Simulation summary

crystal  space group  case  theory  remark  atomic volume [Å³/atom]  experiment
CrSi2  P4/mmm  -  rVV10  not the ground state  13.9  CrSi2 (P6422): volume 12.02 Å³/atom (diffraction)
H5 K1 Na2 Zn1  Immm, no. 71  -1% (001) biaxial strain  r2SCAN+D3(BJ)-ATM  -  12.4  -
KLiCdS2  P2/c  -  r²SCAN  -  26.2  -
Be2 Cd1 S4 Zn1  P3m1, no. 156  -  r2SCAN+D3(BJ)-ATM  -  18.0  -
Au1 Br1 Cs1 Rb1  F-43m, no. 216  -  GGA-PBEsol  -  35.9  -
Mg3Hf4Zr2  P-1  at 4 GPa  SG4  -  21.3  -
Al1 As1 In3 N3  Cm, no. 8  -  LDA  -  16.2  -
Fe1 Na1 O3  R-3, no. 148  -  BEEF-vdW  -  11.5  -
Ga2 Se2 Sr1 Te2  Cccm, no. 66  -  LDA  -  28.1  -
Al4 As3 Ga1 N2  R3m, no. 160  -0.75% (0001) biaxial strain  r²SCAN  -  17.3  -
In1 Sc2 Zr1  P4/mmm, no. 123  -  TM  -  22.7  -
IrSb3 (iridium triantimonide)  Im-3, no. 204  -2.4% (111) biaxial strain  GGA-PBEsol  -  24.2  unstrained IrSb3 (Im-3): volume 24.76 Å³/atom (diffraction)
K2MnH5  P4/mmm  -  r²SCAN  not the ground state; doubtful: it relaxed to a cell whose proportions differ from the given one's by over 8%  16.1  -
Cd3ZnSe4  I-42m  -  GGA-PBEsol  -  26.6  -
Mg1 Ti1  Cmme, no. 67  -  r²SCAN  -  19.4  -
As1 La2 Pd2 Si1  P-6m2, no. 187  -  PET-OMAD-S (machine-learned potential)  -  21.7  -
HfPtNiZn  F-43m  -  GGA-PBEsol  -  14.8  -
C2 Hg1 N2  I-42d, no. 122  pressurized to 1.5 GPa  r2SCAN+rVV10  -  17.9  C2 Hg1 N2 (I-42d) at ambient pressure: volume 20.64 Å³/atom (diffraction)
Zr6CuAg  Pm-3  -  GGA-PBEsol  -  20.0  -
Cd2 Ni3 Si1  R-3m, no. 166  -  LDA  -  13.0  -
B2 Cr2 In1  Cmmm, no. 65  +3% uniaxial strain parallel to [010]  HSE06  -  10.7  -
InTi2AlSb4  R3m  -  GGA-PBEsol  -  27.5  -
Pb1 Si7  Cmm2, no. 35  -  LDA  -  23.2  -
H6 In1 Na1 Ru1  P312, no. 149  -  r²SCAN  -  11.2  -